Computed values

hybrid DFT (HSE06) run on AgTaO3 (silver tantalum oxide) (R3c, rhombohedral), on the r2SCAN structure finished: calculated electronic band gap = 3.45 eV
r²SCAN+rVV10 run on rock-salt LiBr (Fm-3m) finished: calculated electronic band gap = 5.92 eV; vs observed: band gap 7.95 eV (NaCl structure)
r²SCAN0 run on ZnBa2Si2O7 (C2/c, monoclinic) finished: calculated electronic band gap = 7.07 eV
PBEsol with ACBN0's U's run on AgSbO3 (Fd-3m, cubic), on the r2SCAN structure finished: calculated electronic band gap = 2.04 eV; vs observed: band gap 2.3 eV (powder, spectroscopic ellipsometry)